Calculated properties

[BEEF-vdW] monazite lanthanum phosphate: atomic volume = 13.3 A^3/atom [expt.: volume = 12.66 Å³/atom (diffraction)]
[r²SCAN+D4] lanthanum tetraboride in P4/mbm: atomic volume = 11.1 A^3/atom [expt.: volume = 11.21 Å³/atom (diffraction)]
[LDA] FeGe2 in I4/mcm: lattice parameter a = 5.746 Å, c lattice constant = 4.845 Å [expt.: a = 5.908, c = 4.955 Å (295 K)]
[rev-vdW-DF2] hcp technetium in P63/mmc: elastic constant C33 = 567 GPa, elastic constant C44 = 131 GPa, elastic constant C66 = 135 GPa
[B3LYP] mullite-type Ga4Bi2O9: computed band gap = 4.69 eV [expt.: band gap = 2.75 eV (powder)]
[r2SCAN] C1b NiMnSb: lattice parameter a = 5.896 Å [expt.: a = 5.913 Å (diffraction)]
[B3LYP] Au2Zr in I4/mmm: lattice parameter a = 3.645 Å, c lattice constant = 8.857 Å [expt.: a = 3.544, c = 8.732 Å (MoSi2 type)]
[BEEF-vdW] wurtzite cadmium sulfide in P63mc: lattice parameter a = 4.224 Å, c lattice constant = 6.879 Å [expt.: a = 4.14 Å]
[optB88-vdW] rhombohedral bismuth triiodide in R-3: atomic volume = 43.4 A^3/atom [expt.: volume = 42.23 Å³/atom (diffraction)]
[r2SCAN] wurtzite zinc oxide in P63mc: orientation-averaged shear modulus G = 42.1 GPa, effective isotropic Young modulus Y = 115 GPa, isotropic Poisson's ratio = 0.372, elastic constant C11 = 210 GPa, elastic constant C12 = 128 GPa, elastic constant C13 = 113 GPa [expt.: shear modulus = 45.5 GPa (single crystal, 298 K), Young's modulus = 123 GPa, Poisson's ratio = 0.358 (hexagonal, polycrystal, 293 K), C11 = 209 GPa (zincite, single crystal, 298 K), C12 = 121.1 GPa (single crystal), C13 = 105.1 GPa (single crystal)]
[r2SCAN] magnesium thiogallate in C2/c: ε_inf = 5.15
[optB86b-vdW] nickel orthosilicate spinel (remark: in its own antiferromagnetic order): magnetic moment per atom = 0.00 μB per atom
[PBE0] tetragonal thallium monoselenide in I4/mcm, geometry from r2SCAN plus rVV10 nonlocal correlation: computed band gap = 1.06 eV [expt.: band gap = 0.74 eV]
[LDA] uranium nitride in Fm-3m: lattice parameter a = 4.786 Å [expt.: a = 4.889 Å (polycrystal, 92.2% dense, X-ray diffraction)]
[HSE06] Ba2NiWO6 in Fm-3m: spin moment of nickel = 1.74 μ_B [expt.: ordered moment = 2.3 μB (perovskite, for Ni, neutron diffraction)]
[TASK] scheelite-type calcium molybdate, geometry optimized with r2SCAN: computed smallest direct gap = 4.22 eV [expt.: band gap = 3.79 eV (tetragonal scheelite, powder, UV-vis diffuse reflectance)]